| Formula | Space group | Functional | Cell volume per atom [Å³ per atom] | experiment |
|---|---|---|---|---|
| ZnGeN₂ | P3m1 | DFT (PBE) | 12 | ZnGeN2 (Pna21): volume 11.40 Å³/atom (diffraction) |
| BSb | Fmm2 | DFT (LDA) | 22 | - |